Simulation summary

Hg₂Cd₂SeS₂Te in Pm, [010] axis strained by +2%, remaining dimensions unchanged by SevenNet-l3i5 (machine-learned potential) -> lowest zone-centre optic mode frequency (negative when imaginary) 19.33 1/cm
La3InS6 in R3 by r2SCAN+D3(BJ) -> electron effective mass 0.98 m_0
CuSnBi in F-43m by r²SCAN -> calculated band gap 0.00 eV
Bi₂SnAu₂ in P2₁/m by HISS -> calculated band gap 0.00 eV
ZnCdSn2Sb4 in I-4 by PET-OMat-S (machine-learned potential) -> Hill-averaged shear modulus GH 15.87 GPa, Hill-averaged Young's modulus 41.57 GPa, c11 47.78 GPa, c12 30.08 GPa, c13 30.61 GPa, c33 50.20 GPa
PbCdAg₂Te₄ in I4̄2m by HSEsol -> DOS within ~0.2 eV of EF 0.044 states/eV per atom, Hill-averaged shear modulus GH 13.82 GPa, Hill-averaged Young's modulus 37.51 GPa, c11 55.04 GPa, c12 38.79 GPa, c13 38.24 GPa
AlNiCoNb in F4̄3m, [111] axis strained by +2%, remaining dimensions unchanged by r²SCAN -> lowest zone-centre optic mode frequency (negative when imaginary) 163.3 1/cm
AgLa₅ in P4/mmm, (110)-plane biaxial strain: +1% by GGA-PBEsol -> V/N 31.3 A^3/atom
SnGeO₄ in P4̄2₁m by PET-OMAD-S (machine-learned potential) -> V/N 10.8 A^3/atom
PdSe₂ in Pbca, under uniaxial strain of -2% in the [100] direction by optB86b-vdW -> V/N 20.0 A^3/atom; vs measured: unstrained PdSe2 (Pbca): volume = 21.20 Å³/atom (diffraction)
DyCa₂O₃ in P3̄m1 by MACE-MPA-0 (machine-learned potential) -> lowest zone-centre optic mode frequency (negative when imaginary) 104.4 1/cm
GaInTe₂ in P3m1, (0001)-plane biaxial strain: -1.2% by HSE06+D3(BJ) -> calculated minimum direct energy gap 1.183 eV, strain energy 2.400 meV/atom, avg. in-plane stress (+ = tension) -1.050 GPa